DFT results

Crystal & Space group & Case & Method & Remark & Result & measured \\
\hline
MgCd$_{3}$HgSeTe$_{4}$ & Cm & - & PBEsol & - & energy of formation -0.4 eV per atom & - \\
B2 PdCu & Pm-3m & Nb substituting for Pd, 1 in 16 & r²SCAN & - & lattice constant a 2.985 Å; mean distance from the doped site to its 8 nearest neighbours 2.624 Å; change in volume per atom 0.500 % & - \\
Ga$_{4}$NPAs$_{2}$ & I-42m & (100) face, 13.3 Å slab & HSE06 & - & calculated band gap 0.6 eV & - \\
ZrTiPd & P4/nmm & - & r²SCAN & - & volume 18 Å³ per atom & - \\
TaNb$_{2}$W$_{2}$Mo & Cmmm & (100) face, 9.6 Å slab & PBEsol & - & work function 4.0 eV & - \\
RbInBiH & R3m & neutral bismuth vacancy defect ($\mathrm{Vac_{Bi}}$), 32-atom host supercell, chemical potentials taken from the elemental phases & SevenNet-0 (machine-learned potential) & - & defect formation energy 1.0 eV & - \\
Sn$_{4}$As$_{3}$S & Cmmm & neutral arsenic vacancy defect ($\mathrm{Vac_{As}}$) (site 1 of 2), 32-atom host supercell, chemical potentials taken from the elemental phases & PBEsol & doubtful & defect formation energy 0.7 eV & - \\
Ti$_{5}$S$_{4}$ & I4/m & (110) face, 19.7 Å slab & r²SCAN & - & density of states within about 0.2 eV of the Fermi level 0.695 states/eV per atom & - \\
Y$_{2}$FeNiGe$_{4}$ & Amm2 & - & MACE-MPA-0 (machine-learned potential) & - & energy of formation -0.6 eV per atom & - \\
CaMo$_{2}$O$_{4}$ & Cmcm & neutral calcium vacancy defect ($\mathrm{Vac_{Ca}}$), simulation box of 42 atoms & OFR2 & - & density of states within about 0.4 eV of the Fermi level 0.291 states/eV per atom & - \\
Na$_{2}$CuAs & Cmcm & neutral copper vacancy defect ($\mathrm{Vac_{Cu}}$), simulation box of 32 atoms & HSE06 & - & calculated gap between filled and empty levels 0.000 eV & - \\
Sr3PtSn3 & P-1 & Al substituting for Sn (next to 1 Pt and 1 Sn), 1 in 12 & PBEsol & - & density of states within about 0.4 eV of the Fermi level 0.484 states/eV per atom & - \\
Mg$_{3}$Zn$_{2}$Sn & P4/mmm & neutral magnesium-on-tin antisite ($\mathrm{Mg_{Sn}}$), 54-atom host supercell, chemical potentials taken from the elemental phases & r2SCAN+rVV10 & doubtful & defect formation energy 0.1 eV & - \\
Hf$_{2}$Ge & I4/mcm & - & r²SCAN & - & density of states within about 0.4 eV of the Fermi level 0.416 states/eV per atom & - \\
ScCoP & Pnma & neutral cobalt vacancy defect ($\mathrm{Vac_{Co}}$), 24-atom host supercell, chemical potentials taken from the elemental phases & r²SCAN & - & defect formation energy 0.4 eV & - \\
Cd$_{2}$HgO$_{3}$ & Imm2 & (010) face, 10.8 Å slab & HSE06 & - & calculated band gap 1.0 eV & - \\
CoPt8 & I4/mmm & - & PET-OMat-S (machine-learned potential) & - & energy of formation 0.0 eV per atom & - \\
AuZnGe & F-43m & (110) face, 8.6 Å slab & HSE06 & doubtful: it includes the strain energy of another functional's geometry & surface energy 0.8 J/m² & - \\
Mg$_{2}$Hf$_{2}$Pt$_{3}$ & R-3m & - & r²SCAN & - & energy of formation -1.0 eV per atom & - \\
Sc$_{5}$Pt$_{4}$Sn & P4/mmm & hafnium replacing scandium ($\mathrm{Hf_{Sc}}$) (site 3 of 3), 1 in every 20 substituted & OFR2 & - & density of states within about 0.4 eV of the Fermi level 0.654 states/eV per atom & - \\
Rb2CuCl2Br2 & Cmce & - & r²SCAN & - & calculated band gap 0.8 eV & optical gap 1.88 eV (powder, called the band gap by the source) \\
PoSe$_{3}$ & Im-3m & (001) face, 11.7 Å slab & HSE06 & - & calculated band gap 0.0 eV & - \\
HfZr2Ti3N6 & P2/m & - & HISS & - & density of states within about 0.4 eV of the Fermi level 0.343 states/eV per atom & - \\
Ir$_{2}$PdNi & R-3m & (11-20) face, 8.1 Å slab & SOGGA & - & density of states within about 0.2 eV of the Fermi level 1.617 states/eV per atom & - \\
ZrIrAlGa & Cmc2$_{1}$ & - & r²SCAN & - & volume 17 Å³ per atom & - \\
HfTi$_{3}$N$_{4}$ & Pmmm & - & r²SCAN & - & lattice constant a 3.064 Å; lattice constant b 4.320 Å; lattice constant c 6.112 Å; density 7.762 g/cm³; mean distance to the nearest neighbour 2.132 Å; mean distance from Hf to its 6 nearest neighbours 2.178 Å & - \\
niobium monosulfide & P-3m1 & manganese replacing niobium ($\mathrm{Mn_{Nb}}$), 1 in every 18 substituted & PBEsol & - & density of states within about 0.4 eV of the Fermi level 0.591 states/eV per atom; spin polarisation near the Fermi level -3.57 %; net spin moment of the cell 3.469 μB; largest spin moment on one atom 3.224 μB & - \\
AuAsTe & P-1 & - & PBEsol & - & density of states within about 0.2 eV of the Fermi level 0.326 states/eV per atom; shear modulus (Hill average) 15.96 GPa; Young's modulus (Hill average) 42.98 GPa; Poisson's ratio (Hill average) 0.347; longitudinal speed of sound in a polycrystal 2.722 km/s; transverse speed of sound in a polycrystal 1.318 km/s & - \\
Cu$_{2}$CdGeS$_{3}$Se & Cm & silver replacing cadmium ($\mathrm{Ag_{Cd}}$), 1 in every 4 substituted & PET-OMat-S (machine-learned potential) & - & substitution energy 0.8 eV & - \\
LaRu$_{2}$Si$_{2}$N & I4/mmm & (100) face, 8.1 Å slab & SevenNet-l3i5 (machine-learned potential) & - & surface energy 1.6 J/m² & - \\
trizinc diantimonide & P-1 & (100) face, 8.4 Å slab & HSE06 & - & ionization potential 4.6 eV & - \\
thallium(I) orthoborate & P6$_{3}$/m & neutral thallium vacancy defect ($\mathrm{Vac_{Tl}}$), 28-atom host supercell, chemical potentials taken from the elemental phases & r²SCAN & - & defect formation energy 1.7 eV & - \\